{"compound": "Mg₃Zn₄S₇", "space_group": "R3m", "method": "r2SCAN", "calculated minimum direct band gap [eV]": 2.862}
{"compound": "GdScO₂", "space_group": "R3̄m", "system": "at the lattice parameters of LuScO₂", "method": "SevenNet-l3i5 (machine-learned potential)", "remark": "without LO-TO splitting", "highest-frequency Γ mode without LO–TO splitting [cm^-1]": 655}
{"compound": "Y₆WO₁₂", "space_group": "R3̄", "system": "[0001] axis strained uniaxially by +2.4%", "method": "revTPSS", "calculated minimum direct band gap [eV]": 3.431}
{"compound": "V₁₀CuAg", "space_group": "C2/m", "method": "rMS-RPBEl", "density of states N(E) averaged over approximately EF ± 0.4 eV [states/eV per atom]": 1.071}
{"compound": "K₂LiScI₂Br₄", "space_group": "I4/m", "method": "PBEsol", "calculated band-gap energy [eV]": 2.8}
{"compound": "Pt₃NbSe₂Te₆", "space_group": "P3m1", "method": "HSE06", "density of states N(E) averaged over approximately EF ± 0.4 eV [states/eV per atom]": 0.440}
{"compound": "ordered AuInTe₀.₅Se₁.₅", "space_group": "P1", "method": "PBEsol", "remark": "doubtful", "relative permittivity εr (electronic contribution, averaged over directions)": 11.44, "orientationally averaged refractive index in the long-wavelength limit": 3.382}
{"compound": "delafossite LaCuO₂", "space_group": "R3̄m", "system": "+2.4% (0001) biaxial strain", "method": "PBEsol", "atomic volume [A^3/atom]": 18, "expt.": "unstrained LaCuO2 (R-3m): volume = 18.10 Å³/atom (diffraction)"}
{"compound": "B19 TiNi", "space_group": "Pmma", "method": "r2SCAN", "remark": "without LO-TO splitting", "highest-frequency Γ mode without LO–TO splitting [cm^-1]": 266}
{"compound": "ordered Cd₀.₂₅Mg₀.₇₅Se₀.₂₅Te₀.₇₅", "space_group": "R3m", "system": "P = 2 GPa", "method": "r2SCAN", "atomic volume [A^3/atom]": 31}
{"compound": "wurtzite CdSe", "system": "-1% (0001) biaxial strain", "method": "r²SCAN0", "calculated minimum direct band gap [eV]": 2.602, "expt.": "unstrained CdSe (P63mc): band gap = 1.74 eV (300 K)"}
{"compound": "Be4IrGa", "space_group": "F-43m", "method": "HSE06", "calculated band-gap energy [eV]": 0.7}